DFT results

Sr₂Cu₃O₄Br₂ (space group I4/mmm, No. 139) | r²SCAN | stiffness coefficient c11 200 GPa | stiffness coefficient c12 83.2 GPa | stiffness coefficient c13 27.2 GPa | stiffness coefficient c33 48.0 GPa | stiffness coefficient c44 16.2 GPa | stiffness coefficient c66 44.6 GPa
ScZrNS (space group R3m, No. 160) | r²SCAN | imaginary part of the interband dielectric function at 3 eV 5.4 | imaginary part of the interband dielectric function at 5 eV 7.6
Sm₂ReO₅ (space group P4/n, No. 85) | r²SCAN | average Bader charge of Sm 2.23 e | average Bader charge of Re 1.95 e | average Bader charge of O -1.28 e
C₃H₄LiN₇O (space group P1̄, No. 2) | r2SCAN+rVV10 | average volume per atom 10 Å³/atom [experiment: volume 9.96 Å³/atom (150 K, diffraction)]
ScNi₂Ge₃ (space group I4/mmm, No. 139) | r²SCAN | nearest-neighbour bond length d(Ni–Ge) 2.27 angstrom | nearest-neighbour bond length d(Sc–Ge) 2.96 angstrom
Ni₄PdPt₃ (space group P4/mmm, No. 123) | r²SCAN | ΔEf 0.0 eV atom⁻¹
MnFeF4 (space group P21/c) | HSE06 | calculated E_gap 3.6 eV
Sr2CdReO6 (space group C2/m) | r2SCAN shifted to the HSE06 gap | RI (long-wavelength limit) 2.20 | high-frequency relative permittivity 4.84 | refractive index at a wavelength of 589 nm 2.10 | optical birefringence (λ → ∞) 0.074 | birefringence value (Δn) at λ = 589 nm 0.257 | lowest photon energy with direct absorption coefficient α_dir ≥ 1 μm⁻¹ 1.48 eV
Nd₂MoTe₄O₁₄ (space group P1̄, No. 2) | r2SCAN shifted to the HSE06 gap (remark: 4f levels left out) | lowest photon energy with direct absorption coefficient α_dir ≥ 1 μm⁻¹ 4.75 eV | calculated absorption onset relative to the band gap 0.33 eV | lowest photon energy with direct absorption coefficient α_dir ≥ 10 μm⁻¹ 5.03 eV | coefficient of direct absorption for 589 nm light 0.00 per μm | photovoltaic efficiency limit of a 0.5 μm film from direct optical transitions 0.0 %
Li2MnTiSe4 (space group P2/m) | HSE06 | calculated E_gap 0.0 eV
La₆InGa₂ (space group Immm, No. 71) | r²SCAN | calculated E_gap 0.0 eV
TlTaS2 (space group P63/mmc) | r2SCAN+rVV10 | density of states at the Fermi level with spin-orbit coupling 0.41 per eV per atom
Hf₄GaBi (space group I422, No. 97) | r²SCAN | absolute value of eQV_zz/h at the gallium nucleus 46.9 MHz | Ga NQR frequency ν_NQR (highest line) 23.5 MHz | electric field gradient Vzz at Bi 34.6 ×10²¹ V/m² | EFG asymmetry parameter η at the Bi site 0.00 | absolute value of eQV_zz/h at the bismuth nucleus 353 MHz | Bi NQR frequency ν_NQR (highest line) 58.9 MHz
Sc₃MnAl₃Ge₂ (space group P6̄2m, No. 189) | r²SCAN | nearest-neighbour bond length d(Mn–Al) 2.57 angstrom | nearest-neighbour bond length d(Al–Ge) 2.61 angstrom | nearest-neighbour bond length d(Sc–Mn) 2.78 angstrom
Sr2Au3Ga4Si (space group P-4m2) | r²SCAN | imaginary part of the interband dielectric function at 3 eV 11 | imaginary part of the interband dielectric function at 5 eV 5.6
BaYCo4P4 (space group P4/mmm) | r²SCAN | average volume per atom 16 Å³/atom
V₂Ni₉Sn (space group P4/mmm, No. 123) | r²SCAN | reflectance at a wavelength of 450 nm 66 % | reflectance at a wavelength of 550 nm 66 % | reflectance at a wavelength of 633 nm 69 % | reflectance at a wavelength of 650 nm 69 %
La₂Au₂SnSi (space group P3m1, No. 156) | r²SCAN | Drude plasma energy ħΩ_p 1.79 eV | rms band velocity at the Fermi level 3.03 ×10⁵ m/s | interconnect figure of merit ρλ 56.5 ×10⁻¹⁶ Ω m² | minimum plasma frequency 0.87 eV | maximum plasma frequency 2.10 eV | ρλ product along the best axis 43.4 ×10⁻¹⁶ Ω m²
NaBa₃PdO₆ (space group R3̄c, No. 167) | r²SCAN | K0 91 GPa
Sr2InRuO6 (space group P21/c) | r²SCAN | effective hole mass along a direction tilted 2° from the normal to the a–b plane 2.1 m0 | hole effective mass along [010] 3.4 m0 | valence-band hole effective mass at an angle of 2° to a 3.8 m0
PdVF₆ (space group P1̄, No. 2) | r2SCAN+U | magnetic moment 0.0 μ_B/atom
InMoSbO₆ (space group P4₂nm, No. 102) | r2SCAN shifted to the HSE06 gap | calculated absorption onset relative to the band gap 0.13 eV | lowest photon energy with direct absorption coefficient α_dir ≥ 10 μm⁻¹ 2.08 eV | coefficient of direct absorption for 589 nm light 16 per μm | photovoltaic efficiency limit of a 0.5 μm film from direct optical transitions 17.0 %
YSc₂Se₄ (space group P2/m, No. 10) | r²SCAN | average Bader charge of Y 1.87 e | average Bader charge of Sc 1.74 e | average Bader charge of Se -1.34 e
Ba₂Sr₃In₂ (space group C2/m, No. 12) | r²SCAN | stiffness coefficient c46 -0.4 GPa
CoP2O6 (space group C2/c) | r2SCAN+U | splitting between the top valence band and the next same-spin band 0.00 eV
Sr₃Fe₂RhO₉ (space group P4/mmm, No. 123) | r2SCAN+U | resistivity–mean free path product along the worst axis 97.2 ×10⁻¹⁶ Ω m² | current spin polarisation P 32 %
Ag2GeS3 (space group Cc) | r2SCAN shifted to the HSE06 gap | RI (long-wavelength limit) 2.62 | high-frequency relative permittivity 6.87 | refractive index at a wavelength of 589 nm 2.95 | optical birefringence (λ → ∞) 0.066 | birefringence value (Δn) at λ = 589 nm 0.208 | lowest photon energy with direct absorption coefficient α_dir ≥ 1 μm⁻¹ 1.66 eV
BaNiCrS₃ (space group Cmcm, No. 63) | r²SCAN | volume dependence of the magnetic moment, ∂ln m/∂ln V 0.90 | hydrostatic bulk modulus 60.5 GPa
Na₃MnH₈ (space group I4̄2m, No. 121) | r²SCAN | nearest-neighbour bond length d(Mn–H) 1.54 angstrom | nearest-neighbour bond length d(Na–H) 2.25 angstrom
NaCuScTe₃ (space group P2₁/m, No. 11) | r2SCAN+rVV10 | Cu 3d orbital occupancy per atom 9.7 | centre of gravity of the occupied Cu 3d states with respect to the Fermi energy -2.48 eV | Sc 3d orbital occupancy per atom 1.8 | centre of gravity of the occupied Sc 3d states with respect to the Fermi energy -1.94 eV | Te 5s orbital occupancy per atom 1.8 | centre of gravity of the occupied Te 5s states with respect to the Fermi energy -10.68 eV
LiTb₅Sn₃ (space group P6₃/mcm, No. 193) | r²SCAN | volume-specific absorption cross-section σ_abs/V of a small sphere in H₂O (400–700 nm) 17 μm²/μm³ | volume-specific absorption cross-section σ_abs/V of a small sphere in H₂O (700–1350 nm) 5.6 μm²/μm³
Sr2Fe2O5 (space group Pbcm) | r2SCAN+U | electron effective mass 15.00 m0